## Cd2 Hg1 S5 Zn2 in #160
DFT-r2SCAN results
calculated band gap E_g: 1.05 eV

## hexagonal GaTe in #194
DFT (LDA) results
average volume per atom: 29.3 Å3/atom
measured: GaTe (C2/m): volume = 29.94 Å³/atom (diffraction)

## Al6 Ga1 N8 Y1 in #6, neutral Ga antisite on the Al site (site 1 of 6), 32 atoms per supercell
PBE0@PBE results
calculated largest E_g near the Fermi energy: 4.680 eV
calculated energy separation between the highest filled and lowest empty states: 4.680 eV

## ordered Sn0.5Ge0.5S(010) surface in #8, 7.7 Å thick layer
DFT-PBEsol results
surface energy: 0.24 J/m2

## ordered In0.2Al0.8Sb(11-20) surface in #160, 4.5 Å thick layer
DFT-PBE results
EA: 3.69 eV

## Li3Mg2 in P-1
DFT-PBEsol results
density of states N(E) averaged over approximately E_F ± 0.4 eV: 0.447 states/eV per atom

## ordered Cd0.5Zn0.5Te(11-20) surface in #156, 4.5 Å thick layer
DFT-PBE results
mean NN distance: 2.652 Å
slab thickness d between the centres of the outermost atoms: 2.943 Å
smallest interatomic separation: 2.603 Å

## O6 Sn1 Ti2 in #5
DFT-PBEsol results
unit-cell edge length a: 9.860 Å
unit cell dimension b: 5.558 Å
c: 6.161 Å

## As1 Co1 Li1(100) surface in #129, 9.4 Å thick layer
WC results
density of states N(E) averaged over approximately E_F ± 0.2 eV: 0.647 states/eV per atom

## Ge1 Ni1 Pd1 Si1, film with its surfaces parallel to the (010) planes, film thickness ~12 Å, plane indexed on the ordered lattice
DFT-r2SCAN results
density of states N(E) averaged over approximately E_F ± 0.2 eV: 0.520 states/eV per atom

## Mn1 Ta1(100) surface in #65, 6.4 Å thick layer
DFT-PBE results
magnetic moment per atom: 1.11 Bohr magnetons per atom

## Ba1 O6 Sn1 Sr1 Zr1 in #47
DFT (LDA) results
average volume per atom: 13.6 Å3/atom

## Zr6CN5 in C2/m
DFT-r2SCAN results
average volume per atom: 12.2 Å3/atom

## Al2 As3 In1(11-20) surface in #156, 8.2 Å thick layer
WC results
remark: doubtful: it includes the strain energy of another functional's geometry
surface energy: 0.64 J/m2

## Fe2Co in Fmmm, (010) surface, 9.9 Å film
DFT-PBEsol results
surface energy: 2.74 J/m2

## Co4 Fe1 in #139
DFT-PBE results
remark: without LO-TO splitting
highest Γ-point phonon frequency: 284 cm^-1

## Hf2CN in R-3m, B substituting for C, 1 in 7
DFT-PBEsol results
unit-cell edge length a: 3.227 Å
c: 15.81 Å
average distance from the impurity site to the 6 nearest atoms: 2.295 Å
volume change per atom: 0.821 %

## CdI2, Ga substituting for Cd in a sheet, 1 in 12
rSCAN results
remark: doubtful: it includes the strain energy of another functional's geometry
substitution energy E_sub: 1.25 eV

## ζ-Nb4C3, B-on-C substitution (site 2 of 2), sublattice concentration 1/12
DFT-PBEsol results
density of states N(E) averaged over approximately E_F ± 0.4 eV: 0.391 states/eV per atom

## 2H-WTe2 in #194
optB88-vdW results
average volume per atom: 27.2 Å3/atom

## GeSb2S4 in R3m, neutral Ge-on-S antisite (site 3 of 4), 28-atom cell
DFT (LDA) results
calculated energy separation between the highest filled and lowest empty states: 0.000 eV

## marcasite FeS2 in Pnnm, (001) surface, 6.8 Å film
PET-OMat-S (machine-learned potential) results
surface energy: 1.23 J/m2

## CoNi3Si4 in R3, Ge substituting for Si (next to 1 Co, 6 Ni and 6 Si), 1 in 16
DFT-r2SCAN results
substitution energy E_sub: 0.87 eV

## Cd2 Ge1 Li4 O8 Si1 in #6, neutral missing Li atom (site 1 of 2), 32-atom simulation cell, with respect to the elemental phases
DFT-PBEsol results
ΔE_f: 5.38 eV

## FeB-type LaSi, neutral missing La atom, 32 atoms per supercell
r2SCAN+D3(BJ)-ATM results
remark: doubtful: the average over energy may be far from the value at the Fermi level itself, and can even change the other way
density of states N(E) averaged over approximately E_F ± 0.4 eV: 0.744 states/eV per atom

## Be2 C1 Ca1 S1 in #156
PET-OMat-S (machine-learned potential) results
formation energy: -0.55 eV per atom

## Au1 In1 Pd1 Sn1(11-20) surface in #156, 4.2 Å thick layer
DFT-PBEsol results
surface energy: 0.94 J/m2

## NaCl-type YbTe(001) surface, 9.3 Å thick layer
DFT-r2SCAN results
workfunction: 2.84 eV

## Se4 Sn1 Ti1 in #156, neutral missing Sn atom, 24 atoms per supercell
PBE+D3(BJ) results
average nearest-neighbor outward relaxation at the defect site: -0.218 Å
largest displacement of a host atom: 1.247 Å

## Au1 Cu1 Sn2, film with its surfaces parallel to the (10-10) planes, t ≈ 8 Å, outermost Sn atoms replaced with Ag
DFT-PBE results
mean NN distance: 2.627 Å
height difference Δz between the highest and lowest atoms: 5.276 Å
distance from a substituted site to the nearest host atom in the film: 2.619 Å

## NaPt3B in P6/mmm, neutral Na vacancy (14-fold site), 30-atom cell
DFT-PBEsol results
density of states N(E) averaged over approximately E_F ± 0.4 eV: 0.297 states/eV per atom

## beta-TaNO in #14
BLYP results
remark: doubtful: it includes the strain energy of another functional's geometry
formation energy: -2.11 eV per atom